rock-salt SnP (Fm-3m): calculated and measured properties

Superconducting temperature
- experiment: 2.8 K
- calculated, anisotropic Eliashberg theory in r2SCAN: 2.6 K
- calculated, anisotropic Eliashberg theory in PBEsol: 1 K
- calculated, isotropic Eliashberg theory in PBEsol: 0.9 K
- calculated, isotropic Eliashberg theory in r2SCAN: 2.5 K

Lattice constant a
- experiment: 5.536 Å (NaCl type)
- calculated, PBE: 5.589 Å
- calculated, r2SCAN: 5.551 Å
- calculated, PBEsol: 5.515 Å

Density
- experiment: 5.86 g/cm³ (NaCl type, high-pressure phase quenched to ambient, powder X-ray diffraction)
- calculated, r2SCAN: 5.81 g/cm³
- calculated, PBEsol: 5.928 g/cm³
- calculated, r2SCAN+rVV10: 5.87 g/cm³
- calculated, PBE: 5.695 g/cm³